Computed values

formula  space group  system  theory  remark  result  experiment
(001) orthorhombic CoPt5Ni6 surface  Immm, #71  11.2 Å film  GGA-PBEsol  -  magnetization M 0.64 Bohr magnetons per atom  -
(100) tetragonal Gd2Au2Sn surface  P4/mbm, #127  3.9 Å film  PBEsol+SOC  doubtful  mean density of states in a window of roughly ±0.2 eV centred on EF 1.652 states/eV per atom  -
Sr2Ti2O5  P4/mmm  -  r²SCAN  -  lattice parameter a 3.921 Å; c-axis lattice parameter 7.626 Å  -
orthorhombic HfCuGaAl  Pmmm, #47  gold substituting for gallium, 1 in 8  r²SCAN+SOC  -  mean density of states in a window of roughly ±0.4 eV centred on EF 0.376 states/eV per atom  -
RuIn3  -  (100) film, about 10 Å thick, with Tl for the outermost In  HISS  -  max. atomic spin moment ms 1.480 μB  -
tetragonal TaTi2Nb12  I4/m, #87  -  HSE  -  mean density of states in a window of roughly ±0.4 eV centred on EF 1.159 states/eV per atom; E_mix (ref. TiNb4 and TaNb4, both I4/m) 0.406 meV atom⁻¹  -
(11-20) rhombohedral CdAlAsSe surface  R3m, #160  6.2 Å film  PBEsol+D3(BJ)  -  ionization energy 5.44 eV  -
(100) orthorhombic Fe3RhPd2 surface  Cmmm, #65  7.5 Å film  r²SCAN  -  mean density of states in a window of roughly ±0.2 eV centred on EF 0.765 states/eV per atom; spin polarisation near the Fermi level -71.58 %; max. atomic spin moment ms 3.344 μB  -
tetragonal Cs2WClBr5  I4mm, #107  potassium substituting for cesium, 1 in 8  optB88-vdW  -  mean density of states in a window of roughly ±0.4 eV centred on EF 0.842 states/eV per atom  -
orthorhombic ZnGeN2  Pna21  (010) surface, 16.0 Å film  LAK  -  calculated energy gap 2.23 eV  ZnGeN2 (Pna21): band gap = 3.4 eV (vapor-liquid-solid grown, photoluminescence)
In2Ga3P2As3  Cm  Zn substituting for In (next to 3 As and 1 P), 1 in 6  GGA-PBEsol  -  calculated electronic gap between occupied and empty levels 0.000 eV  -
Hg2SeTe  I-42d  (110) surface, 4.5 Å film  GW (G0W0@PBEsol)  -  calculated energy gap 2.46 eV  -
orthorhombic MgRh3B  Amm2, #38  -  optB86b-vdW  -  mean density of states in a window of roughly ±0.4 eV centred on EF 0.656 states/eV per atom  -
(10-11) μ-Nb6Ni7 surface  -  4.1 Å film  HISS  doubtful: it includes the strain energy of another functional's geometry  surface formation energy 2.72 J m-2  -
B2 YIn  -  neutral vacant indium site, 32-atom cell, Y-rich  GGA-PBEsol  -  formation energy 0.36 eV  -
NbSiSb  P4/nmm  (100) surface, 7.3 Å film  LDA  -  mean density of states in a window of roughly ±0.2 eV centred on EF 0.649 states/eV per atom  -
tetragonal Cs2GeI4  I4/mmm, #139  -  HSEsol  -  calculated energy gap 1.44 eV  -
orthorhombic Ba2CaF6  Immm, #71  cesium substituting for barium, 1 in 8  GAM  doubtful: it includes the strain energy of another functional's geometry  substitution energy E_sub 6.53 eV  -
cubic CoAlSi  F-43m, #216  copper substituting for cobalt, 1 in 8  r²SCAN  -  lattice parameter a 5.472 Å; ⟨d⟩ from the doped site to its 8 NNs 2.439 Å; lattice volume change on a per-atom basis 1.000 %  -
tetragonal NiTa2O6 (nickel tantalate)  P42/mnm, #136  tellurium substituting for tantalum, 1 in 8  r²SCAN-L  doubtful: it includes the strain energy of another functional's geometry  substitution energy E_sub 7.86 eV  -
(010) orthorhombic La2AlSi surface  Amm2, #38  6.7 Å film  r²SCAN+SOC  -  mean density of states in a window of roughly ±0.2 eV centred on EF 1.221 states/eV per atom  -
monoclinic MgAu2F8  P21/c, #14  -  r²SCAN  -  calculated largest energy gap near the Fermi level 2.564 eV; calculated electronic gap between occupied and empty levels 2.564 eV  -
tetragonal Ru5Pt4  I4/mmm, #139  -  mBEEF  doubtful: it includes the strain energy of another functional's geometry  enthalpy of formation -0.04 eV atom⁻¹  -
PdPbF6  R-3m  -  HSE  -  lattice parameter a 7.344 Å; c-axis lattice parameter 7.030 Å; crystal density 6.487 g/cc; average nearest-neighbor distance 2.009 Å; mean separation ⟨d⟩ between lead and its 12 closest neighbors 2.758 Å  -
triclinic Ag5In2Sn2  P-1, #2  -  GGA-PBEsol  -  mean density of states in a window of roughly ±0.2 eV centred on EF 0.274 states/eV per atom  -
AuGeP2  I-42d  neutral Ge-on-P antisite, 32-atom cell, from the pure elements  PET-OMat-S (machine-learned potential)  -  formation energy 0.27 eV  -
NbO  -  (110) film, about 10 Å thick, with Ta for the outermost Nb  GGA-PBEsol  -  mean density of states in a window of roughly ±0.2 eV centred on EF 0.598 states/eV per atom  -
tetragonal Nb2In5  P4/mbm, #127  -  GGA-PBEsol  -  bulk elastic modulus 104 GPa  -
monoclinic Sr2CrNbO6  C2/m, #12  -  r²SCANh  not the ground state  calculated largest energy gap near the Fermi level 2.829 eV; calculated electronic gap between occupied and empty levels 2.829 eV; max. atomic spin moment ms 2.531 μB  Sr2CrNbO6 (Fm-3m): band gap = 2.36 eV (diffuse reflectance)
Cu2ZnSiSe3Te  Cm  neutral Se vacancy (site 1 of 2), 32-atom cell, from the pure elements  SevenNet-l3i5 (machine-learned potential)  -  formation energy 2.57 eV  -
NbRu2RhAl2  P4mm  -  LDA  doubtful: it includes the strain energy of another functional's geometry  enthalpy of formation -0.65 eV atom⁻¹  -
(100) tetragonal LaRh2P2 surface  P4/nmm, #129  12.5 Å film  HISS  -  work function φ 4.00 eV  -